First-principles data

formula; space group; case; method; remark; result; measured
Ca4Mg2Sb3As; Cm; -; LAK; doubtful: it includes the strain energy of another functional's geometry; E_form -0.95 eV atom⁻¹; -
Sn₄AuAgCa₆; I4/mmm, #139; -; r2SCAN; -; calculated band gap 0.00 eV; -
Ca2AgZn; P4/mmm; -; r²SCAN+SOC; -; V/N 24.7 Å³ per atom; -
hcp Al; P6₃/mmc, #194; -; PBEsol; -; V/N 16.3 Å³ per atom; Al (Fm-3m): volume = 16.60 Å³/atom (diffraction)
Li2Hg2PSb; R3m; -1% uniaxial strain along [1-100]; PBEsol; -; V/N 21.3 Å³ per atom; -
Ti6Zn2AlIn3; I4mm; -; SevenNet-l3i5 (machine-learned potential); -; V/N 17.5 Å³ per atom; -
In₆AlAs₆Bi; R3m, #160; -; HSE06; -; calculated band gap 0.00 eV; -
Au₄RbKCs₂Se₄; Imm2, #44; ε_[100] = +1%, uniaxial; r2SCAN; -; V/N 34.8 Å³ per atom; -
Ag₂LaCaAs₂; P3̄m1, #164; -; PET-OMat-S (machine-learned potential); -; V/N 23.5 Å³ per atom; -
PtBaAs₂; P2/m, #10; -; r2SCAN; -; V/N 25.5 Å³ per atom; -
Ga₃InP₃As; Amm2, #38; ε_[001] = +0.5%, uniaxial; HSE06; -; calculated band gap 1.69 eV; -
Ir₄Cu₃Ge₂; P3̄m1, #164; -; r2SCAN; -; "a-axis length 4.164 angstrom; lattice parameter c 7.946 angstrom; ρ_calc 15.38 g/cm³; mean nearest-neighbor separation 2.503 angstrom"; -
chalcopyrite BeSiN₂; -; (110)-plane biaxial strain: +1%; HSE06+BSE; -; index of refraction at 589 nm (excitons included) 2.182; -
Sc4In3GaO12; P-1; -; PBEsol; -; "wavenumber of the lowest-lying optical phonon at the Brillouin zone centre (negative if imaginary) -84.35 cm-1; mean electronic dielectric constant ε_∞ 4.973; directionally averaged long-wavelength refractive index 2.230"; -
AlIn2B2As5; Cm; -; PBEsol+D3(BJ); doubtful: it includes the strain energy of another functional's geometry; E_form 0.05 eV atom⁻¹; -
InBiO4; Cmmm; -; PBEsol; -; "Hill shear modulus 59.14 GPa; isotropic Young's modulus in the Voigt–Reuss–Hill (VRH) scheme 156.6 GPa; Poisson's ratio (Hill) 0.324; longitudinal acoustic velocity (polycrystalline average) 5.331 km s⁻¹; transverse acoustic velocity v_T in polycrystalline form 2.720 km s⁻¹; elastic Debye temperature θ_D 381.7 K"; -
MnFe2Al; Fm-3m; -; PBEsol+DMFT; not the ground state; "largest local d moment surviving at long times in the paramagnet 2.797 Bohr magnetons; largest unscreened (instantaneous) d-shell local moment 3.143 Bohr magnetons"; -
Pt₂NbS₃Se₃; P3m1, #156; -; vdW-DF; -; E_form -0.61 eV atom⁻¹; -
Y2O2Te; I4/mmm; +0.8% uniaxial strain along [100]; HSE06; -; "calculated minimum vertical band gap 2.975 eV; E(ε) − E(0) 0.643 meV/atom; uniaxial stress (tension positive) 1.438 GPa"; -
SnTaTi₂; Ama2, #40; -; PBEsol; -; K_0 142 GPa; -
Ga₆N₂P₂SbAs; P1, #1; -; HSE06; -; E_form -0.25 eV atom⁻¹; -
SrCu2GaSn; Imm2; -; HSE06; -; V/N 21.0 Å³ per atom; -
MgAs₂; P2₁/m, #11; -; SCAN; doubtful: it includes the strain energy of another functional's geometry; E_form -0.23 eV atom⁻¹; -
Al₃Ga₃P₂Sb₄; P3m1, #156; ε_[112̄0] = +0.75%, uniaxial; HSE06; doubtful: the k-mesh, or the interpolation on it, may be too coarse; "E(ε) − E(0) 0.585 meV/atom; uniaxial stress (tension positive) 0.919 GPa"; -
PbAgBaNaSe₄; I4̄, #82; -; PBEsol; -; wavenumber of the lowest-lying optical phonon at the Brillouin zone centre (negative if imaginary) 37.08 cm-1; -
Sn₃Mn₄Ba₄Ge; I4mm, #107; -; PBEsol; not the ground state; V/N 27.9 Å³ per atom; -
Cu₂Pt₅Pd; I4/mmm, #139; -; r2SCAN; -; "ρ_calc 17.47 g/cm³; mean nearest-neighbor separation 2.728 angstrom; a-axis length 5.457 angstrom; lattice parameter c 7.716 angstrom; mean nearest-neighbour (NN) distance of palladium for a coordination number of 12 2.728 angstrom; mean nearest-neighbour (NN) distance of platinum for a coordination number of 12 2.728 angstrom"; -
LiNaAg2Se2; P-3m1; -; HSE06; -; E_form -0.70 eV atom⁻¹; -
Rh₂TiSi; Fmmm, #69; -; r²SCAN+SOC; -; V/N 13.6 Å³ per atom; -
α-V₂O₅; Pmmn, #59; ε_[010] = +4.5%, uniaxial; MACE-MPA-0 (machine-learned potential); doubtful: it relaxed to a cell whose proportions differ from the given one's by over 8%; "E(ε) − E(0) 7.995 meV/atom; uniaxial stress (tension positive) 4.001 GPa"; -
IrRu₃GeSi₃; R3, #146; -; PET-OMat-S (machine-learned potential); -; wavenumber of the lowest-lying optical phonon at the Brillouin zone centre (negative if imaginary) 103.5 cm-1; -
Ag2CdGeS2Te2; C2; -; SOGGA; -; E_form -0.18 eV atom⁻¹; -